Simulation summary

Compound & Symmetry & System & experimental value & Method & Remark & Computed E$_{g}$^dir [eV] \\
\hline
zinc-blende AlN & - & +0.8% equibiaxial strain in (001) & AlN (F-43m): smallest direct gap = 5.93 eV (film, spectroscopic ellipsometry) & PBEsol & - & 3.968 \\
SiO$_{2}$ & C2 & +2% equibiaxial strain in (001) & unstrained SiO2 (P42/mnm): optical gap = 8.75 eV (single crystal, 290 K, optical absorption threshold) & HSE06@PBE & - & 7.314 \\
GaAl$_{2}$BAs$_{4}$ & Cm & - & - & PBE & doubtful: the gap is so narrow that the bands may be crossed or inverted & 0.607 \\
AlB$_{5}$N$_{6}$ & Amm2 & at p = 1 GPa & - & r2SCAN+rVV10 & - & 3.597 \\
Pb2ZrTiO6 & R3m & - & - & rSCAN & - & 3.152 \\
LaLuAl2O6 & R32 & - & - & PBEsol & - & 4.804 \\
TiO$_{2}$ & Fd$\bar{3}$m & at p = 4.5 GPa & TiO2 (anatase, I41/amd) at ambient pressure: smallest direct gap = 3.5 eV & GFN1-xTB (tight binding) & - & 3.271 \\
ScYAl2N4 & P2/m & -4.5% biaxial strain in the (010) plane & - & PBEsol & - & 0.348 \\
Cd$_{2}$SSe & Pm & -1.5% [100] uniaxial strain, lateral dimensions fixed & - & HSE06@PBE & - & 1.641 \\
Ga$_{3}$Al$_{2}$As$_{3}$Sb$_{2}$ & I$\bar{4}$m2 & - & - & PBE+D2 & - & 0.180 \\
Sb$_{2}$SeTe$_{2}$ & - & 2D slab, +1.5% uniaxial strain along the shortest lattice vector & - & r2SCAN+D3(BJ) & - & 0.922 \\
KLuSn$_{2}$O$_{6}$ & Amm2 & at p = 1.5 GPa & - & HSE06@PBE & - & 4.100 \\
Al4TeSeS2 & - & two-dimensional crystal & - & HSE06@PBE & - & 2.300 \\
Ga$_{4}$AlP$_{5}$ & Imm2 & -0.5% equibiaxial strain in (010) & - & HSE06@PBE & - & 2.367 \\
Ge$_{2}$Si & Pmn2$_{1}$ & - & - & PBE & - & 0.592 \\
ZnTe & F-43m & +1.5% biaxial strain in the (001) plane & unstrained ZnTe (F-43m): band gap = 2.39 eV (2 K) & GW (G0W0 from PBE) & - & 1.791 \\
K$_{2}$TaNbO$_{6}$ & Pm & - & - & PBE0@PBE & - & 4.716 \\
zincblende MgSe & - & - & band gap = 4.05 eV (zinc blende, 300 K) & PBE0 & - & 4.311 \\
Mg$_{2}$STe & R3m & - & - & HSE06@PBE & - & 2.177 \\
AgAuO & Cmme & +0.8% [100] uniaxial strain & - & PBE0@PBE & - & 2.414 \\
Al$_{2}$AsP & P$\bar{4}$m2 & -3% [001] uniaxial strain & - & GLLB-SC & - & 2.152 \\
Ge3Si3N8 & P-6 & - & - & HSE06 & - & 4.864 \\
Al$_{2}$SeS & P$\bar{6}$m2 & -2.4% equibiaxial strain in (0001) & - & LDA & - & 2.288 \\
AlBN$_{2}$ & P3m1 & at p = 20 GPa & - & HSE06@PBE & - & 6.400 \\
LiBiHf$_{2}$O$_{6}$ & C2/m & +1.6% equibiaxial strain in (001) & - & HSE06@PBE & - & 4.408 \\
BiSbSe$_{2}$Te & R3m & - & BiSbSe2Te (tetradymite solid solution, R-3m): band gap = 0.3 eV (77 K, scanning tunneling spectroscopy) & HSE06 & - & 0.688 \\
Mg$_{2}$ZnO$_{3}$ & P$\bar{3}$m1 & -1% [0001] uniaxial strain & - & PBE & - & 3.047 \\
GaAl$_{3}$N$_{4}$ & P$\bar{4}$m2 & at p = 20 GPa & Al0.75Ga0.25N (alloy, wurtzite, P63mc): band gap = 5.25 eV (film, 300 K, deep-UV photoluminescence) & HSE06@PBE & - & 4.703 \\
CuPt-ordered AlGaAs$_{2}$ & - & - & - & GLLB-SC & - & 1.496 \\
Pb$_{5}$Cl$_{2}$Br$_{8}$ & P4/n & same cell size and shape as Ba$_{5}$Cl$_{2}$Br$_{8}$ & - & r2SCAN & - & 3.095 \\
BCT-ZnO & - & -0.75% [100] uniaxial strain & unstrained ZnO (hexagonal, P63mc): band gap = 3.3 eV & PBE & - & 0.829 \\
AlAs & - & +2.4% [001] uniaxial strain, lateral dimensions fixed & unstrained AlAs (zincblende, F-43m): smallest direct gap = 3.14 eV (300 K, transmission) & GW (G0W0 from PBE) & - & 2.461 \\